First-principles data

Within PBE, tetragonal BaO3Zr (#87) is found to have a volume per atom of 17.9 Å³ per atom. In the lab, BaO3Zr (Pm-3m) shows a volume of 14.73 Å³/atom (diffraction).
monoclinic B3N2P (#8) (+2.4% strain along the [010] axis, no transverse cell relaxation) was studied in MACE-MPA-0+D3(BJ) (machine-learned potential) (remark: doubtful: it relaxed to a cell whose proportions differ from the given one's by over 8%), where its E_strain equals 4.657 meV per atom and its applied uniaxial stress (σ > 0 for tension) equals 8.081 GPa.
orthorhombic HfO8Ti2V (#65) (ε_[100] = +0.8%, uniaxial) was studied in SevenNet-0 (machine-learned potential), where its E_strain equals 0.693 meV per atom and its applied uniaxial stress (σ > 0 for tension) equals 2.472 GPa.
Within PW91, rock-salt YSb (Fm-3m) (remark: without LO-TO splitting) is found to have a top zone-centre optical mode of 159 1/cm.
westerveldite (AsFe) was studied in PBEsol (remark: not the ground state), where its electronic density of states near the Fermi level (within about 0.2 eV) equals 0.753 states/eV per atom, its spin polarization near the Fermi level equals -63.94 %, its highest spin moment of any atom equals 0.515 μ_B and its energy per atom referenced to the P63/mmc structure equals -94.54 meV per atom. Measurements on AsFe (Pnma) find an ordered moment of 0.5 μB (MnP type, for Fe, double-helical spin order).
rhombohedral Cs2IPRb2 (#166) was studied in PBE, where its incompressibility equals 7 GPa.
hexagonal ordered Ba0.5Sr0.5Au5 (#191) (ε_[0001] = -0.8%, uniaxial) was studied in PBEsol+D3(BJ) (remark: doubtful: it includes the strain energy of another functional's geometry), where its E_strain equals -0.061 meV per atom.
monoclinic Pt4S3Se3Te2 (#6) (ε_[100] = +3%, uniaxial) was studied in vdW-DF-C09, where its E_strain equals 1.758 meV per atom and its applied uniaxial stress (σ > 0 for tension) equals 0.910 GPa.